Computed values

## trigonal Si₁₁C (#156)
r2SCAN+SOC results
volume per atom: 19 Å^3/atom

## orthorhombic ordered Mg₀.₅Cd₀.₂₅Zn₀.₂₅Te₀.₅Se₀.₅ (#25)
PBEsol results
volume per atom: 29 Å^3/atom

## tetragonal CaIrSn (#129), under 1.5 GPa
PET-OMAD-S (machine-learned potential) results
volume per atom: 22 Å^3/atom

## orthorhombic WCo (#51), biaxially strained by +0.75% in the (001) plane
HSE06 results
volume per atom: 13 Å^3/atom

## monoclinic InGa₂P₂Bi (#8)
SCAN+rVV10 results
volume per atom: 25 Å^3/atom

## monoclinic titanium disulphide (TiS₂) (#8)
rVV10 results
volume per atom: 20 Å^3/atom
experiment: TiS2 (C2/m): volume 39.12 Å³/atom (diffraction)

## β1-Cu₃Al (#225), uniaxially strained by +1.5% along [111]
PET-OMat-S (machine-learned potential) results
volume per atom: 13 Å^3/atom

## hexagonal SnPt₃Ge₂ (#191)
r2SCAN+rVV10 results
volume per atom: 19 Å^3/atom